Simulation summary

orthorhombic ZnGeN$_2$, on the r2SCAN structure | G0W0 and the Wannier-Mott model, for the lowest exciton, which may be dark or indirect (remark: with the binding by the Wannier–Mott model) | calculated optical gap: 3.39 eV; vs measured: band gap = 3.2 eV (powder, diffuse reflectance at room temperature)
chalcopyrite AgAlSe$_2$ [I$\bar{4}$2d], on the r2SCAN structure | G0W0 and the Wannier-Mott model, for the lowest exciton, which may be dark or indirect (remark: with the binding by the Wannier–Mott model) | calculated optical gap: 2.55 eV; vs measured: band gap = 2.7 eV (powder, diffuse reflectance)
Tl$_2$Hg$_3$Se$_4$ [C2/c], on the r2SCAN+rVV10 structure | G0W0 and the Wannier-Mott model, for the lowest exciton, which may be dark or indirect (remark: estimated for the indirect exciton, with the direct one at 1.98 eV, and with the binding by the Wannier–Mott model) | calculated optical gap: 1.90 eV; vs measured: optical gap = 1.57 eV (at an unstated temperature)
orthorhombic Ba$_2$SiO$_4$, on the r2SCAN structure | r2SCAN with independent particles and HSE06's gap, where absorption reaches 1 per μm | calculated optical gap: 6.69 eV